Measurements on GeS2 (I-42d) find a volume of 22.88 Å³/atom (diffraction). DFT-PBEsol gives tetragonal germanium disulfide (I-42d, No. 122) a volume of 23.4 Å³/atom. r2SCAN+D3(BJ)-ATM predicts that Li5NCl2 (R-3m, No. 166) (uniaxial [1-100] strain of +1.5%) has a volume of 13.3 Å³/atom.